| Formula | System | Theory | Remark | Result | experimental value |
|---|---|---|---|---|---|
| γ-TaNO | -1.5% [001] uniaxial strain | WC | - | volume 13.4 Å³ per atom | unstrained TaNO (C2/m): volume 13.51 Å³/atom (diffraction) |
| antiferrodistortive strontium titanium trioxide | +2% [100] uniaxial strain, lateral dimensions fixed | r2SCAN | without LO-TO splitting | highest zone-center phonon 815 cm⁻¹ | unstrained SrTiO3 (cubic perovskite, Pm-3m): highest zone-centre phonon 544 cm⁻¹ (single crystal, 300 K, infrared ellipsometry) |